Calculated properties

| compound | symmetry | case | observed | functional | remark | theoretical energy band gap [eV] |
|---|---|---|---|---|---|---|
| Bi2Te2Se | R-3m | atomically thin sheet, 2-layer stack | bulk Bi2Te2Se (kawazulite, rhombohedral tetradymite-type, R-3m): band gap 0.3 eV (single crystal, 295 K, infrared reflectance with Kramers-Kronig analysis) | PBE+D3 | - | 0.50 |
| antifluorite disodium selenide(110) slab | - | 9.7-Å-thick slab | - | HSE06@PBE | - | 2.90 |
| MgCuP | Pnma | - | - | DFT-PBEsol | - | 0.00 |
| PbSnI6 | R3 | atomically thin sheet, 2-layer stack | - | r2SCAN+rVV10 | - | 0.93 |
| cadmium dichloride | R-3m | atomically thin sheet, layer number N = 1 | bulk CdCl2 (R-3m): band gap 6.4 eV (single crystal, near-normal-incidence reflectance) | GLLB-SC | - | 6.67 |
| polar orthorhombic zirconium oxide(010) slab | - | 15.3-Å-thick slab | bulk ZrO2 (phase not stated): band gap 5.8 eV | DFT-PBE | - | 3.30 |
| ScBiO2Se | Cmcm | - | - | hybrid DFT (HSE06) | - | 1.77 |
| In4Ga3BAl2Sb10 | C2 | - | - | DFT (r2SCAN) | - | 0.35 |
| CaMgSi | Pnma | - | band gap 0.26 eV (photoemission) | DFT (LDA) | - | 0.00 |
| o-hafnium dioxide | Pca2_1 | - | HfO2 (phase not stated): band gap 5.8 eV | HSE06@PBE | - | 6.25 |
| PNbS4(100) slab | I-4 | 14.1-Å-thick slab | - | hybrid DFT (HSE06) | doubtful: the cells may differ in a second way, such as a distortion that only some of them made, so their differences needn't come from the stated change | 0.00 |
| Ni2AlAs | Pmc2_1 | - | - | DFT-PBEsol | - | 0.00 |
| titanium(IV) oxide | P4_2/nmc | - | TiO2 (phase not stated): band gap 3.0 eV (298 K) | PBE0 | - | 4.71 |
| α-GeSe | Pnma | sheet, 1 layer | GeSe (Pnma): band gap 1.26 eV (nanostructure, 4 layers, diffuse reflectance) | HSE06@PBE | - | 1.51 |
| Mg2Zn2S3Se(11-20) slab | P3m1 | 7.9-Å-thick slab | - | optB88-vdW | - | 2.85 |
| NaBiSSe(100) slab | Pmn2_1 | 4.2-Å-thick slab | - | PBE0@PBE | - | 2.74 |
| Zn2CdS3 | Cmc21 | - | - | PBE0 | - | 3.54 |
| α-quartz silicon(IV) oxide | P3_221 | - | band gap 9.0 eV (quartz, approximate) | HSE06@PBE | - | 7.54 |
| Hf2Zr2TeSe3S4 | - | sheet | - | DFT-PBE | - | 0.38 |
| TiSi | Cmmm | (010) surface, 16.5 Å film | bulk TiSi (Pnma): band gap 0 eV (metallic, no gap) | DFT-PBEsol | - | 0.00 |
| ZrSnSe4 | P2/m | atomically thin sheet, 2-layer stack | - | r2SCAN+D3(BJ)+SOC | - | 0.00 |
| gallium mononitride | - | (110)-cut slab, ca. 11 Å thick, outermost gallium exchanged for boron | - | MS2 | - | 1.53 |
| KNaTe(001) slab | Pnma | 4.7-Å-thick slab | - | DFT-PBE | - | 1.85 |
| Nb2MoCN2(11-20) slab | P-6m2 | 8.9-Å-thick slab | - | DFT-PBE | - | 0.00 |
| magnesium tin nitride(11-20) slab | R3m | 3.4-Å-thick slab | bulk MgSnN2 (alloy, Fm-3m): band gap 2.3 eV | PBE+D3(BJ) | - | 1.20 |
| wurtzite InP | P63mc | (10-10) surface, 7.3 Å film | InP (P63mc): band gap 1.42 eV (nanostructure, 300 K, photoluminescence) | HSE03 | - | 1.69 |
| copper monoxide(101) slab | P4_2/mmc | 5.0-Å-thick slab | - | PBE+D3(BJ) | - | 0.00 |
| MoSn2 | P6222 | (0001) surface, 4.9 Å film | - | optB88-vdW | - | 0.00 |
| La2Au6SnSiAl2 | C2/m | - | - | DFT-PBE | - | 0.00 |
| Sr2Pd2In | C2/c | - | - | DFT (r2SCAN) | - | 0.00 |
| wurtzite indium monoantimonide(11-20) slab | - | 7.0-Å-thick slab | bulk InSb (ZnS type, F-43m): band gap 0.17 eV (298 K) | DFT-PBE | - | 0.75 |
| wurtzite AlN | P63mc | (10-10) surface, 13.5 Å film | bulk AlN (adamantine, P63mc): band gap 6.2 eV (300 K) | DFT (r2SCAN) | - | 3.16 |